When BaCa2Mn2O7 (Cmcm) is calculated with r2SCAN meta-GGA, the largest single-site spin moment (m_max) is 2.770 Bohr magnetons.

When SnCr2PbO6 (P4mm, #99) is calculated with r2SCAN meta-GGA, the net magnetic moment μ is 0.40 Bohr magnetons per atom.

We ran PBE+D3 on BaSi2 (P6/mmm) and found that its density of states within about 0.2 eV of the Fermi energy is 0.591 states/eV per atom and its average Fermi velocity is 5.537 10⁵ m/s.

Experimentally, unstrained Au2Pb (Fd-3m) has a volume of 20.75 Å³/atom (diffraction). When Au2Pb (Fd-3m) (-0.8% biaxial strain in the (001) plane) is calculated with DFT (PBEsol) (remark: doubtful: the k-mesh, or the interpolation on it, may be too coarse), the volume per atom is 20.8 Å^3/atom.

As measured, CaZrO3 (Pm-3m) at ambient pressure has a = 4.02 Å (diffraction). As measured, CaZrO3 (perovskite type, Pnma) at ambient pressure has a density of 4.621 g/cm³ (X-ray cell volume). When cubic calcium zirconium oxide (at 1.5 GPa) is calculated with DFT (PBEsol), the cell length a is 4.083 Å, the ρ is 4.373 g/cm^3, the mean NN distance is 2.211 Å, the distance from calcium to the closest atom in its first coordination shell is 2.887 Å, the first-shell Ca bond distance (max.) is 2.887 Å and the ΔV/V is -0.878 %.

Experiment gives Si (Cmcm) a smallest direct gap of 1.51 eV (single crystal, optical absorption). When open-framework silicon (Si24) is calculated with HSE06@PBE, the computed Eg (direct) is 1.135 eV.

We ran r2SCAN+SOC on Sn2Cu2Th (P4/nmm, #129) (+2% biaxial strain in the (001) plane, other dimensions held) and found that its computed bandgap is 0.00 eV.

When In3Y (Pm-3m) is measured, the volume is 24.33 Å³/atom (diffraction). When AuCu3-type In3Y (Pm-3m, #221) is calculated with r2SCAN meta-GGA, the volume per atom is 24.6 Å^3/atom.